Heusler FeCo2In; PBE; mean atomic volume 13.4 Å³ per atom; vs measured: volume = 11.67 Å³/atom (diffraction)
rutile GeO2, +1% uniaxial strain along [100]; HSE06+D3(BJ); calculated VBM–CBM gap 3.52 eV; vs measured: unstrained GeO2 (rutile, P42/mnm): band gap = 4.68 eV
AuCu7In4 (space group P-3m1); AM05; mean atomic volume 15.1 Å³ per atom
Li4TaBiV2O12 (space group R3), +2.4% biaxial strain in the (0001) plane; mBJ; calculated Eg^dir 2.401 eV
Hf4CN3 (space group R-3m); SevenNet-0 (machine-learned potential); E_f -1.62 eV per atom
WMo3Te8 (space group Pmm2); r2SCAN+rVV10 (remark: doubtful); average electron effective mass 0.48 mₑ
CsScHf2O6 (space group P4/mmm); PBE (remark: doubtful); hole effective mass mh* harmonically averaged over directions 1.194 mₑ
NiCo2Ag (space group P4/mmm); PET-OMat-S (machine-learned potential); E_f 0.33 eV per atom
InAlO3 (space group Cm), +2% biaxial strain in the (010) plane, other dimensions held; PBE; average nearest-neighbor distance 1.928 Å; smallest first-neighbour distance of oxygen 1.829 Å; first-shell O bond distance (max.) 2.143 Å
RhCo (space group R-3m); optB86b-vdW (remark: doubtful: it includes the strain energy of another functional's geometry); E_f 0.09 eV per atom
YGaN2 (space group Pmc21); LDA; mean atomic volume 13.9 Å³ per atom
CaSrSn2O6 (space group P4/mmm), at 6 GPa; PBEsol; lattice parameter along the a axis 3.993 Å; cell length c 7.984 Å; ρ 6.016 g cm⁻³; average nearest-neighbor distance 2.157 Å; smallest first-neighbour distance of strontium 2.823 Å; first-shell Sr bond distance (max.) 2.847 Å
HgGa2S4 (space group Ama2), +2.4% biaxial strain in the (001) plane, other dimensions held; HSE06@PBE; calculated Eg^dir 1.566 eV; vs measured: unstrained HgGa2S4 (I-4): smallest direct gap = 2.85 eV (single crystal, 300 K, approximate, onset of direct transitions, Schottky barrier photosensitivity spectrum)
Li2CuO2 (space group Immm); r2SCAN; largest single-site spin moment (m_max) 0.641 μ_B; vs measured: ordered moment = 0.963 μB (orthorhombic Immm, single crystal, for Cu, 2 K, single-crystal neutron diffraction)
simple cubic Ge (space group Pm-3m); PBE; calculated VBM–CBM gap 0.00 eV
WTeO6 (space group R-3); PBEsol (remark: doubtful); smallest separation between any tungsten atom and another atom 1.901 Å